Simulation summary

Crystal & Space group & Case & measured & Functional & Result \\
\hline
Re2C & P63/mmc & - & - & HSE06+D3 & atomic volume 11.1 A^3/atom \\
delafossite CuGaO2 & R-3m & - & volume = 11.32 Å³/atom (diffraction) & r2SCAN+D3 & atomic volume 10.8 A^3/atom \\
rock-salt caesium fluoride & - & r2SCAN-optimized structure & - & an optimally tuned hybrid with spin-orbit coupling & computed minimum vertical gap between the valence and conduction bands 10.01 eV \\
CaF2-type cobalt disilicide & - & - & formation enthalpy = -24.6 kcal/mol (298 K) & DFT-r2SCAN & formation energy -0.40 eV atom⁻¹ \\
monoclinic copper(II) oxide & C2/c, no. 15 & - & formation enthalpy = -157.3 kJ/mol (monoclinic) & r2SCAN0 & formation energy -0.94 eV atom⁻¹ \\
sphene (calcium titanosilicate) & C2/c, no. 15 & - & - & vdW-DF-cx & stiffness matrix element C33 241 GPa; stiffness matrix element C44 48.3 GPa; stiffness matrix element C66 63.2 GPa \\
thortveitite-type manganous pyrophosphate & - & - & static permittivity = 7.34 (powder, microwave dielectric measurement) & PBE+U & ε(0) 10.7 \\
PbCuAsS3 & Pmn21 & - & static permittivity = 40 (seligmannite, 295 K, at 2 GHz) & r2SCANh & ε(0) 17.2 \\